Computed values

Within PBEsol, MgSc2Hf (P4/mmm) is found to have a frequency of the lowest Γ-point optical mode (negative values denote imaginary frequencies) of 131.3 cm^-1. Sc<sub>2</sub>TiS<sub>4</sub> (Cmmm) (on the lattice of Sc2HfS4) was studied in PBEsol, where its average nearest-neighbour interatomic distance equals 2.510 angstrom and its average distance from the Ti site to its 6 nearest neighbors equals 2.499 angstrom. NaAg<sub>2</sub>InCl<sub>6</sub> (R3) (-4.5% biaxial strain in the (0001) plane) was studied in MACE-MPA-0 (machine-learned potential), where its energy relative to the unstrained structure equals 13.39 meV atom⁻¹ and its average of the two in-plane principal stresses (tension taken as positive) equals -1.819 GPa. La<sub>4</sub>O (Pm-3m) (-1.6% biaxial strain in the (110) plane) was studied in r²SCAN+D4, where its cell volume per atom equals 27.2 Å3/atom. TiNH (F-43m) (on the lattice of ZrNH) was studied in revPBE0, where its calculated direct gap E<sub>g</sub>,dir equals 2.098 eV. NiZnSn2O6 (R3) was studied in SevenNet-l3i5 (machine-learned potential), where its cell volume per atom equals 11.7 Å3/atom. Within r²SCAN, BeZn<sub>5</sub>SSe<sub>5</sub> (Pm) is found to have a hole effective mass (harmonic mean over directions) of 0.337 m0. NbCu<sub>3</sub> (I4/mmm) was studied in HSE06, where its density of electronic states g(E) within roughly 0.2 eV on either side of the Fermi level equals 0.243 states/eV per atom and its mean Fermi speed equals 5.068 10⁵ m/s. Within PBEsol, Zr<sub>2</sub>Nb<sub>4</sub>C<sub>3</sub> (P-3m1) is found to have a density of electronic states g(E) within roughly 0.2 eV on either side of the Fermi level of 0.827 states/eV per atom. Within HSE06+BSE, CsRb<sub>2</sub>WO<sub>3</sub>F<sub>3</sub> (R3) is found to have an electron–hole binding energy of the lowest direct excitonic state of 3.190 eV, a photon energy of the first optically allowed exciton resonance of 4.366 eV and a BSE refractive index at 589 nm of 1.704. Within PBE0, GaSb (gallium antimonide) (+2.4% shear strain between [001] and [110]) is found to have a calculated direct gap E<sub>g</sub>,dir of 1.358 eV, an energy relative to the unstrained structure of 2.367 meV atom⁻¹ and a shear stress component of 1.114 GPa. Experiment gives unstrained GaSb (zincblende, F-43m) a band gap of 0.73 eV (300 K). Within SevenNet-l3i5 (machine-learned potential), gamma-TiCu (P4/nmm) (-1.5% biaxial strain in the (110) plane) is found to have a cell volume per atom of 14.2 Å3/atom. When unstrained TiCu (P4/nmm) is measured, the volume is 14.22 Å³/atom (diffraction). Within r²SCAN0, MgZn<sub>2</sub>S<sub>3</sub> (I-4m2) (+2.25% shear strain between [001] and [110]) is found to have a calculated direct gap E<sub>g</sub>,dir of 4.602 eV. Within AFQMC, Cs<sub>2</sub>H<sub>4</sub>AsP (Imm2) is found to have a cohesive energy of 2.525 eV atom⁻¹. Within r²SCAN, InGaB2N4 (I-42m) (-0.8% biaxial strain in the (110) plane) is found to have an energy relative to the unstrained structure of 2.267 meV atom⁻¹ and an average of the two in-plane principal stresses (tension taken as positive) of -4.590 GPa. TaPt<sub>2</sub> (I4/mmm) was studied in r²SCAN+SOC, where its cell volume per atom equals 16.1 Å3/atom. When TaPt2 (Cmcm) is measured, the volume is 15.90 Å³/atom (diffraction). Within TPSS, MgGeN<sub>2</sub> (magnesium germanium nitride) (R3m) (remark: doubtful: the gap is so narrow that the bands may be inverted) is found to have an average electron effective mass of 0.10 m0. Within sX-LDA, Rb<sub>2</sub>AuI (R3m) is found to have a calculated band gap of 2.61 eV. Within r²SCAN+D3(BJ)-ATM, ZnN<sub>6</sub> (P2<sub>1</sub>/c) is found to have a cell volume per atom of 13.5 Å3/atom. Within LDA, Mg<sub>6</sub>SSe<sub>2</sub>Te<sub>3</sub> (Pm) (+2.4% biaxial strain in the (100) plane, other dimensions held) is found to have an energy relative to the unstrained structure of 9.904 meV atom⁻¹ and an average of the two in-plane principal stresses (tension taken as positive) of 2.212 GPa. Within r²SCAN, TiVRu<sub>2</sub>Si<sub>4</sub> (P4/mmm) is found to have a cell volume per atom of 13.0 Å3/atom. Within AM05, TiW2Ga (P4/mmm) (remark: doubtful: it includes the strain energy of another functional's geometry) is found to have a formation energy per atom of -0.05 eV atom⁻¹. Within r²SCAN+D3(BJ), HgGaCl<sub>4</sub> (P-1) is found to have a formation energy per atom of -1.19 eV atom⁻¹. Ni<sub>3</sub>PdIn<sub>8</sub> (Pm-3m) was studied in MS-PBEl (remark: doubtful), where its density of electronic states g(E) within roughly 0.4 eV on either side of the Fermi level equals 0.393 states/eV per atom.